{"formula": "rhombohedral ZnIn2S4", "case": "compare: structure", "xc": "PBE against the same structure", "ΔE_PBE relative to the trial's reported lower-energy structure [meV per atom]": 46}
{"formula": "Zn2Al2S5", "sg": "C2", "xc": "r²SCAN+rVV10", "volume [Å³/atom]": 20.4}
{"formula": "Ni3GaTe2", "sg": "P63/mmc", "xc": "r2SCAN", "density [g cm⁻³]": 7.41, "ΔE vs. competing phases [meV per atom]": -8, "atomisation energy per atom [eV per atom]": 3.86, "density of states at the Fermi level [per eV per atom]": 0.61}
{"formula": "calcite-type InBO3", "xc": "HSE06", "calculated band gap Eg [eV]": 4.79, "measured": "band gap 5.4 eV (powder)"}
{"formula": "Gd2Ni", "sg": "R-3m", "xc": "r2SCAN", "density [g cm⁻³]": 7.77, "atomisation energy per atom [eV per atom]": 4.34, "density of states at the Fermi level [per eV per atom]": 0.727}
{"formula": "SnS with Na impurities at 10^18.3 cm⁻³, grown at 350 °C under conditions corresponding to 1 on a scale from anion-poor (0) to anion-rich (1)", "xc": "VASP (PBEsol with hybrid band edges)", "log₁₀ of the free-hole density nh in cm⁻³": 18.68, "acceptor ionization energy [eV]": 0.00140, "supersaturation (μ − μ_sat) [eV]": -0.367}
{"formula": "recoiling mercury atom in −2.5%-strained AlAs", "xc": "PBEsol", "Frenkel defect energy [eV]": 4.00}
{"formula": "NV⁻ + Ge(side) in a diamond host with a ¹³C isotopic fraction of 0.7% and lattice strain (−1%, −1%, 0%)", "xc": "VASP (PBE) and PyCCE", "nuclear memory count per defect centre": 0.196, "free-induction decay time T2* [µs]": 3.29, "Hahn-echo T2 [ms]": 1.37}
{"formula": "SrSn3S4", "sg": "Cm", "xc": "r2SCAN", "volume [Å³/atom]": 26.3}
{"formula": "NdGaSi", "sg": "I41md", "xc": "r2SCAN", "volume [Å³/atom]": 21.1}
{"formula": "UV2O8", "sg": "C2/m", "xc": "r²SCAN+rVV10", "formation enthalpy [eV per atom]": -2.73}
{"formula": "Si: silicon with 2 B added and 1 Si removed, structure 51343b", "xc": "r2SCAN", "energy relative to the initial configuration [eV]": -0.61}
{"formula": "La2IrAg", "sg": "Fm-3m", "xc": "PBE", "volume [Å³/atom]": 25.2}
{"formula": "Na2HfS3", "sg": "C2/m", "xc": "r2SCAN", "formation enthalpy [eV per atom]": -1.72}
{"formula": "ordered BeTe0.5Se0.5", "sg": "P-4m2", "xc": "HSE06", "calculated band gap Eg [eV]": 2.60}
{"formula": "CoNi3B4", "sg": "Amm2", "case": "(001) surface", "xc": "PET-MAD (on structures that it relaxed, not DFT)", "MLIP activation barrier Ea for H2O dissociation from the gas phase at MLIP-optimized geometries [eV]": 0.69, "activation energy for H2O* dissociation (ML potential energies and geometries) [eV]": 1.22}
{"formula": "Heusler ScCu2Ga", "xc": "r2SCAN", "formation enthalpy [eV per atom]": -0.40}
{"formula": "HgFe12O13Cl12", "sg": "P-1", "xc": "r²SCAN+U+rVV10", "volume [Å³/atom]": 18.7}
{"formula": "PrSmThAl4", "sg": "Imm2", "xc": "r2SCAN", "volume [Å³/atom]": 25.9}
{"formula": "BaZnSiO4", "sg": "P63", "xc": "a hybrid's calculation of manganese's light (HSE06 ΔSCF on r²SCAN+U's structure, scaled to measurement)", "Mn²⁺ photoluminescence (PL) energy [eV]": 2.24}
{"formula": "AcTe", "sg": "Fm-3m", "xc": "r²SCAN+rVV10", "density [g cm⁻³]": 7.94, "ΔE vs. competing phases [meV per atom]": -109, "atomisation energy per atom [eV per atom]": 4.94, "density of states at the Fermi level [per eV per atom]": 0.62}
{"formula": "La2Be3Si", "sg": "P6/mmm", "case": "(11-20) slab", "xc": "r2SCAN", "surface energy per unit area [J/m²]": 1.33}
{"formula": "Sc3Si5/Si (1/3 B in plane 1, doping 3 × 10²⁰ cm⁻³)", "xc": "Our DFT code (LDA)", "W_sep [J/m²]": 2.55, "Fermi-level penetration into the slab's own bands [eV]": 0.00, "log10 of the n-type specific contact resistance [Ω cm²]": -9.25, "log10 specific contact resistivity, p-type [Ω cm²]": -8.86}
{"formula": "Si, doped with 10^20.2 cm⁻³ Ga, grown at 650 °C", "xc": "VASP (PBEsol with hybrid band edges)", "log₁₀ of the free-hole density nh in cm⁻³": 20.17, "supersaturation (μ − μ_sat) [eV]": 0.557}